[PET-MAD-S 1.6 (machine-learned potential)] F5MgSb (P21/c), +0.8% biaxial strain in the (010) plane: V/N = 14 Å3/atom
[MACE-MPA-0 (machine-learned potential)] Ti2GeSi3 (C222), +2.4% uniaxial strain along [001]: V/N = 15 Å3/atom
[PBE] PtSi (P213): V/N = 15 Å3/atom [measured: PtSi (Pnma): volume 14.79 Å³/atom (diffraction)]
[MACE-MPA-0+D3(BJ) (machine-learned potential)] platinum(IV) sulfide (PtS2) (P-3m1) (remark: doubtful: it relaxed to a cell whose proportions differ from the given one's by over 8%): V/N = 18 Å3/atom [measured: volume 18.26 Å³/atom (diffraction)]
[rev-vdW-DF2] manganese dichloride (MnCl2) (C2/m), +2% uniaxial strain along [100]: V/N = 22 Å3/atom
[PBE] CNNbTa (P3m1): V/N = 11 Å3/atom
[LDA] Cd2O4SnZn (Pmm2), -1.5% uniaxial strain along [001]: V/N = 15 Å3/atom
[PBEsol] MgPbSe2 (R-3m), at 1 GPa: V/N = 24 Å3/atom
[SevenNet-l3i5 (machine-learned potential)] lead zirconate titanate 50/50 (Pb2ZrTiO6) (R3m): V/N = 14 Å3/atom
[PET-MAD-S 1.6 (machine-learned potential)] SiSn (Imm2): V/N = 27 Å3/atom
[MACE-MPA-0 (machine-learned potential)] Li2NbO6Ta (R-3), +3% uniaxial strain along [11-20]: V/N = 11 Å3/atom
[Stillinger-Weber (force field)] Cd3SSeTe (P3m1), -1.5% biaxial strain in the (0001) plane: V/N = 28 Å3/atom
[r2SCAN] cadmium metastannate (CdSnO3) (C2/m), +1.2% uniaxial strain along [010]: V/N = 14 Å3/atom
[PBE+U] lithium strontium vanadate (LiSrVO4) (Cmcm): V/N = 15 Å3/atom
[SevenNet-l3i5 (machine-learned potential)] GaO7VY2 (Cm), -2.25% uniaxial strain along [010]: V/N = 15 Å3/atom
[PBE] AlGa3O6 (R32), R32 order with 38% unlike pairs: V/N = 10 Å3/atom
[PBE+D3] MgAlCH (P4/mmm), +1.5% uniaxial strain along [110]: V/N = 10 Å3/atom
[PBE] ZnTiCSe (R3m): V/N = 18 Å3/atom
[PBEsol] HfSn2O6 (I4/mmm): V/N = 11 Å3/atom
[PBE] Nb2WGe6 (C222): V/N = 16 Å3/atom
[PET-MAD-S 1.6 (machine-learned potential)] PdAg2ZnAl4 (Amm2), +0.8% biaxial strain in the (010) plane: V/N = 16 Å3/atom
[PBE] AlGaN3Sc (I4mm), +3% uniaxial strain along [110]: V/N = 10 Å3/atom
[PET-OMAD-S (machine-learned potential)] AsNbP3W (Cm), +1.2% biaxial strain in the (001) plane: V/N = 16 Å3/atom
[PET-MAD-S 1.6 (machine-learned potential)] AlAsIn2N2 (P3m1): V/N = 18 Å3/atom